Simulation summary

optB86b-vdW gives Pb2Cd3SSe4 (Imm2) a hole mass (harmonic mean over directions) of 0.365 m_e.

SCAN0 predicts that hexagonal β-CuCNS ((10-10) biaxial strain, ε<sub>∥</sub> = +1%, ε<sub>⊥</sub> = 0) has a computed band gap of 4.19 eV. As measured, unstrained CuCNS (P63mc) has a band gap of 3.6 eV.

DFT-r2SCAN gives Rb<sub>4</sub>HCl<sub>2</sub>Br (P2/m) (-0.5% [100] uniaxial strain) a volume of 36.1 Å³/atom.

DFT-PBEsol predicts that Na<sub>2</sub>Ga<sub>2</sub>O<sub>2</sub>SSe (Pm) has a lowest optical phonon at the zone centre (negative if imaginary) of 71.40 cm⁻¹, a mean electronic relative permittivity of 4.073 and a long-wavelength refractive index (mean over directions) of 2.018.

PET-MAD-S 1.6 (machine-learned potential) gives Zr3CuAl3Ge2 (P-62m) a volume of 17.1 Å³/atom.

DFT-PBEsol gives AgY2 (P4/mmm) an elastic constant C33 of 81.54 GPa, an elastic constant C44 of 37.96 GPa, a Drude plasma energy (mean over directions) of 3.462 eV, a Drude plasma energy (in the basal plane) of 3.989 eV, a Drude plasma energy (along c) of 2.035 eV and a resistivity times mean free path, ρλ (mean over directions) of 15.09 10⁻¹⁶ Ω m².

DFT-HSE06 predicts that Zr<sub>2</sub>As (P4/nmm) has a density of states within about 0.4 eV of the Fermi level of 0.460 states/eV per atom.

r²SCAN+D3(BJ)-ATM gives Na2SiS3 (Cmc21) a formation energy of -1.23 eV/atom.